Compound; Space group; System; experimental value; Method; Mean atomic volume [Å³/atom]
nickel(II) orthosilicate spinel; -; -; volume = 9.30 Å³/atom (293 K, diffraction); PET-OMat-S (machine-learned potential); 10
triclinic Pt7Ni4; #2; -; -; DFT (PBEsol); 14
trigonal Cd3Zn5S6Te2; #156; (0001) plane strained biaxially by +1.6%; -; r2SCAN meta-GGA; 24
BaZnCd6; P4/mmm; -; -; HISS+SOC; 26
hexagonal PuRu3B2; #191; -; -; MACE-MPA-0 (machine-learned potential); 13
cubic potassium hexachlorostannate(IV); #225; -2.25% axial strain in the [110] direction; unstrained K2SnCl6 (Fm-3m): volume = 27.64 Å³/atom (diffraction); DFT (PBEsol); 27
MoF6; Im-3m; at 6 GPa; MoF6 (Pnma) at ambient pressure: volume = 14.16 Å³/atom (diffraction); rev-vdW-DF2; 15
tetragonal Hf2WPt; #123; -; -; BEEF-vdW; 18
Mn2Hf3Si4; C2/m; +2.25% biaxial strain in the (001) plane; -; PET-OMAD-S (machine-learned potential); 15
monoclinic Cu2B2S3Se; #7; +3% axial strain in the [100] direction; -; PET-MAD-S 1.6 (machine-learned potential); 15
tetragonal ZrIr6Al; #123; +1% axial strain in the [001] direction; -; DFT (PBEsol); 15
rhombohedral Fe4ZnGa3; #166; -2.4% axial strain in the [1-100] direction; -; PET-OMat-S (machine-learned potential); 13
hexagonal Ti2WCu6; #191; -; -; PET-MAD-S 1.6 (machine-learned potential); 13
orthorhombic GeSi6C; #38; +0.75% axial strain in the [001] direction; -; r2SCAN meta-GGA; 18
orthorhombic Sn4CSi3; #38; (001) plane strained biaxially by -0.5%; -; DFT (PBEsol); 24
tetragonal Ti4MnAg3; #123; -; -; DFT (PBEsol); 16
tetragonal Mg8Ag6AlIn; #139; -; -; HISS; 19
HfTa4W5; P4/mmm; -; -; r2SCAN meta-GGA; 17
Hg5ZnSTe5; P3m1; -; -; r2SCAN meta-GGA; 33
rhombohedral Sr3BiO6; #148; +1% axial strain in the [0001] direction; -; MACE-MPA-0 (machine-learned potential); 17
monoclinic Mn2TiS4; #8; (001) plane strained biaxially by -0.8%; -; PET-OMat-S (machine-learned potential); 15
UPtAs2; P4/nmm; -; -; PET-OMat-S (machine-learned potential); 19
trigonal PtIr2Si2; #164; -; -; r2SCAN meta-GGA; 15
monoclinic Gd4GeAsSe2; #10; -; -; PET-OMat-S (machine-learned potential); 26